Q: What does optB88-vdW give for monoclinic sodium nickelate?
A: The μ_spin(Ni) is 0.70 μ_B.
Measurements on it find an ordered moment of 1 μB (monoclinic Jahn-Teller distorted layered structure, powder, for Ni, neutron diffraction).

Task: estimate the hybrid DFT (HSE06) result for NiO (Fm-3m).
Answer: μ_spin(Ni) 1.68 μ_B
Experimentally, NiO (Fm-3m) has an ordered moment of 1.9 μB (for Ni).

Task: estimate the r2SCAN+D3 result for CdCl2-type nickel(II) iodide (#166).
Answer: μ_spin(Ni) 1.41 μ_B
In the lab, it shows an ordered moment of 1.6 μB (for Ni, at 4.2 K).

Task: estimate the DFT (r2SCAN) result for Ni2TiIn (Fm-3m).
Answer: μ_spin(Ni) 0.00 μ_B and μ_spin(Ti) 0.00 μ_B

Q: What does B3LYP give for Yb2Ni12P7 (#174)?
A: The μ_spin(Ni) is 0.00 μ_B.

Q: What does revPBE give for Ni (Fm-3m)?
A: The μ_spin(Ni) is 0.70 μ_B.
As measured, it has an ordered moment of 0.6 μB (for Ni, reduced to saturation at 0 K).

Q: What does PBE+U give for infinite-layer LaNiO2?
A: The μ_spin(Ni) is 0.95 μ_B.

Task: estimate the DFT (r2SCAN) result for double perovskite barium nickel tungstate.
Answer: μ_spin(Ni) 1.68 μ_B
As measured, Ba2NiWO6 (Fm-3m) has an ordered moment of 2.3 μB (perovskite, for Ni, neutron diffraction).

Task: estimate the BEEF-vdW result for MgNi3C (#221).
Answer: μ_spin(Ni) 0.00 μ_B

Task: estimate the r2SCAN+rVV10 result for dwornikite (NiSO4·H2O).
Answer: μ_spin(Ni) 1.69 μ_B

Q: What does optB86b-vdW give for Ni3S2 (R32)?
A: The μ_spin(Ni) is 0.00 μ_B.

Task: estimate the PBE+D3 result for L12 trinickel aluminide.
Answer: μ_spin(Ni) 0.27 μ_B
Measurements on Ni3Al (Pm-3m) find an ordered moment of 0.075 μB (cubic Cu3Au type (L1_2), for Ni, magnetisation).

Task: estimate the BEEF-vdW result for Ni2VGa (#225).
Answer: μ_spin(Ni) 0.00 μ_B and μ_spin(V) 0.00 μ_B

Task: estimate the RPBE result for ilmenite nickel(II) titanate.
Answer: μ_spin(Ni) 1.53 μ_B
In the lab, it shows an ordered moment of 2.25 μB (ilmenite, for Ni).

Q: What does r2SCAN+D4 give for barium nickel tantalate (Ba3NiTa2O9) (#164)?
A: The μ_spin(Ni) is 1.69 μ_B.

Task: estimate the r2SCAN+D4 result for columbite nickel niobate.
Answer: μ_spin(Ni) 1.65 μ_B

Q: What does DFT (LDA) give for alpha-nickel monosulfide (#194)?
A: The μ_spin(Ni) is 0.00 μ_B.
As measured, NiS (P63/mmc) has an ordered moment of 1.7 μB (NiAs type, for Ni, low-temperature phase, approximate).

Q: What does r2SCAN+rVV10 give for nickel(II) sulfate (NiSO4) (#63)?
A: The μ_spin(Ni) is 1.68 μ_B.
In the lab, it shows an ordered moment of 2.1 μB (CrVO4 type, for Ni, neutron diffraction).

Task: estimate the DFT (PBE) result for NiWO4 (P2/c).
Answer: μ_spin(Ni) 1.51 μ_B
In the lab, it shows an ordered moment of 2.25 μB (single crystal, for Ni, single-crystal neutron diffraction).

Q: What does revPBE+D3 give for L21 Ni2ZrAl?
A: The μ_spin(Ni) is 0.00 μ_B.

Task: estimate the r2SCAN0 result for nickel thiophosphate (NiPS3) (#12).
Answer: μ_spin(Ni) 1.65 μ_B
Experiment gives it an ordered moment of 1.05 μB (monoclinic layered honeycomb, for Ni, quoted from earlier experiment).

Q: What does DFT (r2SCAN) give for LaNi12B6 (#36)?
A: The μ_spin(Ni) is 0.00 μ_B.